Simulation summary

When In$_2$HfO$_5$ (space group Cmcm, no. 63) is calculated with PET-MAD, harmonic, on a structure that the potential relaxed and DFT didn't, the lowest optical phonon at Γ (negative if imaginary) by a learned potential is 75 cm⁻¹, the highest phonon at Γ without the LO shift by a learned potential is 768 cm⁻¹, the lowest phonon among the waves that double the cell (negative if imaginary) by a learned potential is 36 cm⁻¹, the most imaginary phonon (negative, or 0 if there is none) by a learned potential is 0 cm⁻¹, the top of the phonon spectrum by a learned potential is 787 cm⁻¹ and the mean phonon frequency by a learned potential is 333 cm⁻¹.
We ran DFT-r2SCAN on W3Re2B4C3 (space group P3m1) and found that its formation energy is -0.30 eV per atom.
When Ca$_3$SiSe$_5$ (space group Pbcm, no. 57) is calculated with DFT-r2SCAN, the computed band gap is 1.03 eV.
We ran r2SCAN+rVV10 on Ge$_5$Te$_3$ (space group P2$_1$/m, no. 11) and found that its formation energy is 0.01 eV per atom.
We ran r2SCAN+rVV10 on Na$_4$MgWO$_6$ (space group C2/m, no. 12) and found that its volume is 11.0 Å³ per atom.
When YPd$_3$Bi$_3$ (space group P6$_3$mc, no. 186) is calculated with r2SCAN+rVV10, the formation energy is -0.50 eV per atom.
When Mn3Ge2Sb8 (space group R-3) is calculated with DFT-r2SCAN, the net magnetic moment is 0.84 μB per atom.
We ran the RPA on formation and cohesion (on r2SCAN's orbitals) on CuCoO$_2$ delafossite and found that its cohesive energy by the RPA is 4.15 eV per atom.
We ran r2SCAN+rVV10 on YCu5S4 (space group P21/c) and found that its net magnetic moment is 0.00 μB per atom.
When Ga2SiN3 (space group Imm2) is calculated with DFT-r2SCAN, the density is 5.00 g/cm³, the energy above competing phases is 75 meV/atom and the cohesive energy is 4.91 eV/atom.
When Ni$_2$O(SO$_4$)$_2$·9H$_2$O (space group P1, no. 1) is calculated with HSE06+D3, the volume is 8.5 Å³ per atom.
When SrHfPtAu$_2$ (space group Pmmm, no. 47) is calculated with DFT-r2SCAN, the volume is 22.0 Å³ per atom.
When MnPd$_2$Al$_2$ (space group I4mm, no. 107) is calculated with DFT-r2SCAN, the shear modulus is 53 GPa and the Young's modulus is 139 GPa.
We ran DFT-r2SCAN on TcN2 (space group P21/c) and found that its formation energy is 0.09 eV per atom.
We ran r2SCAN+U on CuBe$_2$O$_3$ (space group P4$_2$/mmc, no. 131) and found that its bulk modulus is 204 GPa.
We ran DFT-r2SCAN on CsCoPdAs$_2$ (space group I$\bar{4}$m2, no. 119) and found that its volume is 24.4 Å³ per atom.
When SrFe$_2$O$_3$(OH)$_2$·9H$_2$O (space group P$\bar{1}$, no. 2) is calculated with r2SCAN+rVV10, the net magnetic moment is 0.00 μB per atom.
We ran DFT-HSE06 on Mg$_3$VO$_4$ (space group Pm$\bar{3}$m, no. 221) and found that its largest atomic moment is 2.19 μB, its magnetisation is 0.00 T and its lead of parallel spins over the best other order is -108 meV per magnetic atom.
When LaAl$_3$C$_3$ (space group P6$_3$/mmc, no. 194) is calculated with DFT-r2SCAN, the formation energy is -0.26 eV per atom.
We ran DFT-r2SCAN on Ni2Mo3O8 (space group P63mc) and found that its density is 6.29 g/cm³, its energy above competing phases is 5 meV/atom and its cohesive energy is 5.58 eV/atom.
We ran r2SCAN+rVV10 on NbBi4 (space group P4/mcc) and found that its net magnetic moment is 0.00 μB per atom.
We ran DFT-r2SCAN on Be$_2$AlO$_2$N (space group P6$_3$mc, no. 186) and found that its volume is 8.3 Å³ per atom.
When tetragonal MnCuAs is calculated with r2SCAN+rVV10, the shear modulus is 23 GPa and the Young's modulus is 64 GPa.
We ran r2SCAN+U on FeF$_3$ (space group C2, no. 5) and found that its volume is 13.3 Å³ per atom. In experiments on FeF3 (R-3c), the volume is 12.98 Å³/atom (diffraction).